We ran DFT-r2SCAN on ZrPd5In [P4/mmm, #123] and found that its density of states within about 0.2 eV of the Fermi energy is 0.198 states/eV per atom, its Hill-averaged shear modulus GH is 56.22 GPa, its Hill-averaged Young's modulus is 149.3 GPa, its elastic tensor component C11 is 198.6 GPa, its elastic tensor component C12 is 119.8 GPa and its elastic tensor component C13 is 122.3 GPa. When Hg3Zn3Se4Te2 [Cm, #8] (-1.6% isotropic strain within the (100) plane) is calculated with Stillinger-Weber (force field), the mean atomic volume is 26.8 Å3/atom. We ran DFT-r2SCAN on half-Heusler MgCuSb (+3% biaxial strain in (001), no Poisson relaxation) (remark: without LO-TO splitting) and found that its maximum zone-center phonon frequency (no LO-TO splitting) is 201 cm-1. When Ti3VCrN5 [R3m, #160] is calculated with AM05, the magnetic moment per atom is 0.20 μB/atom. We ran DFT-r2SCAN on Li2NbF6 [P312] and found that its mean atomic volume is 10.9 Å3/atom. Measurements on Li2NbF6 (P-31m) find a volume of 10.95 Å³/atom (diffraction). We ran PET-MAD-S 1.6 (machine-learned potential) on SnGe8Si3 [P3m1, #156] and found that its Hill-averaged shear modulus GH is 39.60 GPa, its Hill-averaged Young's modulus is 98.82 GPa, its elastic tensor component C11 is 120.9 GPa, its elastic tensor component C12 is 42.62 GPa, its elastic tensor component C13 is 27.84 GPa and its elastic tensor component C33 is 149.6 GPa. When HfWSi2C4 [P3m1] (P3m1 order with 40% unlike pairs) is calculated with LAK, the density of states within about 0.4 eV of the Fermi energy is 0.301 states/eV per atom. When CuBiO2 [P63/mmc, #194] is calculated with DFT (LDA) (remark: doubtful: the gap is so narrow that the bands may be inverted), the mh* (harmonic average over directions) is 1.470 m_0. We ran DFT-r2SCAN on AuSbTe [C2/c] (remark: doubtful) and found that its me* is 0.15 m_0. When RuNi3Pt2 [P3m1, #156] is calculated with GAM, the density of states within about 0.2 eV of the Fermi energy is 1.605 states/eV per atom, the spin polarisation near the Fermi level is -49.30 % and the maximum site-projected spin moment is 0.783 Bohr magnetons. When Lu2Co2O3Se2 [I4/mmm, #139] is calculated with DFT-PBEsol (remark: not the ground state), the magnetic moment per atom is 0.52 μB/atom. When Fr8ZrSnTe8 [Amm2] is calculated with r2SCAN50, the theoretical direct band gap is 4.370 eV. When MnPd5Bi [P4/mmm] (spins up-up-down) is calculated with LDA (VWN), the maximum site-projected spin moment is 3.879 Bohr magnetons. When Ga4Al3Sb4As3 [Imm2, #44] is calculated with TASK, the mh* (harmonic average over directions) is 0.183 m_0. When MgAlInSiO6 [R3, #146] is calculated with MACE-MPA-0 (machine-learned potential), the K0 is 175 GPa. We ran DFT-r2SCAN on Co3Ni7 [Amm2] (+1% uniaxial strain along [100]) and found that its magnetic moment per atom is 1.04 μB/atom. When Fe3MnNi12 [P4/mmm] is calculated with optB88-vdW, the theoretical Eg is 0.00 eV. When Hg4SSe3 [P3m1, #156] is calculated with DFT-PBEsol, the lowest q = 0 optical phonon frequency ν_opt (minus sign if imaginary) is 19.06 cm-1. We ran PBEsol+DMFT on Hf3Zr6Ti3Fe2Se4 [P31m, #157] (at 1.5 GPa) and found that its largest lasting magnetic moment of any d shell in the paramagnetic regime is 0.263 Bohr magnetons, its highest instantaneous on-site magnetic moment of the d electrons is 1.775 Bohr magnetons and its effective mass enhancement is 1.162. When Cs2InBiI6 [R3, #146] (sheared by +1.5% between the [1-100] and [0001] axes) is calculated with optB88-vdW (remark: doubtful: the cells may differ in a second way, such as a distortion that only some of them made, so their differences needn't come from the stated change), the me* is 0.11 m_0. When WMoO6 [R3m] is calculated with mTASK (remark: doubtful), the mh* (harmonic average over directions) is 1.644 m_0. We ran DFT-PBEsol on Ta3Al4 [Immm, #71] and found that its mean atomic volume is 16.1 Å3/atom. We ran DFT-PBEsol on InCr5S8 [C2/m, #12] and found that its maximum site-projected spin moment is 2.836 Bohr magnetons. When Hf5Zn3 [P4/mmm, #123] (-1% isotropic strain within the (001) plane) is calculated with MACE-MPA-0 (machine-learned potential), the mean atomic volume is 19.2 Å3/atom.